Computed values

Within PET-OMAD-S+D3(BJ) (machine-learned potential), orthorhombic YWN₃ in Cmcm is found to have an average volume per atom of 13.1 Å^3/atom. tetragonal Ga₂AlP₂As in I4̄m2 (at 4 GPa) was studied in GFN1-xTB (tight binding), where its average volume per atom equals 21.3 Å^3/atom. tetragonal Ta₂Nb₂Co₄Si₃Ge in I4̄2m was studied in PET-OMat-S (machine-learned potential), where its average volume per atom equals 15.1 Å^3/atom. When Ca2SiO4 (P21/c) is measured, the volume is 12.32 Å³/atom (diffraction). Within MACE-MPA-0 (machine-learned potential), K2NiF4-type dicalcium silicate in I4/mmm is found to have an average volume per atom of 10.9 Å^3/atom. Measurements on Mg3La (Fm-3m) find a volume of 26.16 Å³/atom (diffraction). D03 Mg₃La was studied in PBEsol, where its average volume per atom equals 25.6 Å^3/atom. rhombohedral InGa₃AlSb₅ in R3m (-1% biaxial strain in the (0001) plane) was studied in PET-OMat-S (machine-learned potential), where its average volume per atom equals 30.9 Å^3/atom. rhombohedral MgCd₄Se₅ in R3m (+2.4% biaxial strain in the (0001) plane) was studied in PET-OMAD-S (machine-learned potential), where its average volume per atom equals 28.5 Å^3/atom. Within HSE06, CoNi3Mn4 in Im-3m is found to have an average volume per atom of 12.7 Å^3/atom. Within r2SCAN, trigonal InAl₃P₃As in P3m1 is found to have an average volume per atom of 22.4 Å^3/atom. Within r²SCAN+rVV10, cubic RhAsSe in P2₁3 (at 10 GPa) is found to have an average volume per atom of 16.6 Å^3/atom. Within r²SCAN-L, monoclinic Sc₃Al₂N₅ in C2/m is found to have an average volume per atom of 10.2 Å^3/atom. trigonal AgLi₂LaP₂ in P3̄m1 was studied in PBEsol, where its average volume per atom equals 17.4 Å^3/atom.